Calculated properties

Cs₂ThI₆ (Fm3̄m) was studied in HSE06, where its average volume per atom equals 51.5 Å3/atom. In experiments on V3S4 (C2/m), the volume is 15.62 Å³/atom (diffraction). trivanadium tetrasulfide (V₃S₄) (C2/m) was studied in r2SCAN, where its average volume per atom equals 15.6 Å3/atom. Within r2SCAN, LaInOSe₂ (Aem2) is found to have an average volume per atom of 23.2 Å3/atom. HfZrPtAu (P4mm) was studied in OFR2, where its average volume per atom equals 18.7 Å3/atom. Hf₄C₂AsTe (P6̄m2) was studied in r2SCAN, where its average volume per atom equals 16.6 Å3/atom. In the lab, HoRu2Si2 (I4/mmm) shows a volume of 16.37 Å³/atom (diffraction). HoRu2Si2 (I4/mmm) was studied in r2SCAN, where its average volume per atom equals 16.4 Å3/atom. As measured, SiO2 (P3221) has a volume of 12.56 Å³/atom (298 K, diffraction). silica (SiO₂) (C2/m) was studied in r2SCAN, where its average volume per atom equals 8.2 Å3/atom. Ta₄Co₅ (I4/mmm) was studied in SevenNet-0 (machine-learned potential), where its average volume per atom equals 13.6 Å3/atom.